DFT results

[r²SCAN] Co7Mn3Dy2 (space group P-3m1) (remark: 4f moments left out; the magnetic order is undecided): net moment = 1.84 μB/atom
[r²SCAN] Li2ScGa (space group F-43m): net moment = 0.00 μB/atom
[r²SCAN+U] MoGaZn2O5 (space group R3m): net moment = 0.00 μB/atom
[r²SCAN+U] FeF3 (space group P41212): net moment = 0.00 μB/atom
[r²SCAN] WB6 (space group R-3c): net moment = 0.00 μB/atom
[r²SCAN] IrPt2O6 (space group P2_1/c): net moment = 0.00 μB/atom
[r²SCAN] NbY2O5 (space group P-1): net moment = 0.00 μB/atom
[r²SCAN] Fe2Pu (space group Fd-3m): net moment = 0.35 μB/atom; vs experiment: saturation moment per atom = 1.133 μB (magnetization)
[r²SCAN+rVV10] GeV2Se5 (space group P21/m) (remark: the magnetic order is undecided): net moment = 0.32 μB/atom
[r²SCAN+rVV10] FeScSe3 (space group Ibam): net moment = 0.00 μB/atom
[r²SCAN] TaHf7Mg3Na3N14 (space group R3): net moment = 0.00 μB/atom
[r²SCAN] KAlBi (space group C2/c): net moment = 0.00 μB/atom
[r²SCAN+U] Rh3CoO6 (space group R-3m): net moment = 0.00 μB/atom
[r²SCAN+rVV10] ZrSi2S6 (space group P-3m1): net moment = 0.00 μB/atom
[r²SCAN] Fe4VSi2 (space group P4_2/mnm): net moment = 1.30 μB/atom
[r²SCAN+rVV10] In3AsS6 (space group P1): net moment = 0.00 μB/atom
[r²SCAN+rVV10] Sc2NiSe5 (space group P-3m1) (remark: the magnetic order is undecided): net moment = 0.05 μB/atom
[r²SCAN] CaB2TeO6 (space group P3_2): net moment = 0.00 μB/atom
[r²SCAN] NbTi2Zr (space group F-43m): net moment = 0.35 μB/atom
[r²SCAN] IrBa4O7 (space group C2): net moment = 0.00 μB/atom
[r²SCAN] IrCo19Y4 (space group Imm2): net moment = 1.31 μB/atom
[r²SCAN+rVV10] Y3AlSb4 (space group P63/mmc): net moment = 0.00 μB/atom
[r²SCAN] CoMn4 (space group R-3m): net moment = 0.00 μB/atom
[r²SCAN] NiW3 (space group P4/nmm): net moment = 0.00 μB/atom
[HSE06] FeMn2YSr2O9 (space group P-3c1): net moment = 0.00 μB/atom
[r²SCAN+rVV10] AsTe (space group P2_1/c): net moment = 0.00 μB/atom
[r²SCAN] RuAl2O6 (space group P321): net moment = 0.00 μB/atom
[r²SCAN] covellite CuS (space group P63/mmc): net moment = 0.00 μB/atom
[r²SCAN+rVV10] V2SiSe5 (space group P-1) (remark: the magnetic order is undecided): net moment = 0.50 μB/atom
[r²SCAN+rVV10] orthorhombic ZnSnN2 (space group Pna21): net moment = 0.00 μB/atom
[r²SCAN+rVV10] wurtzite gallium(III) nitride (space group P6_3mc): net moment = 0.00 μB/atom
[r²SCAN] MnCoS2 (space group P3m1): net moment = 0.00 μB/atom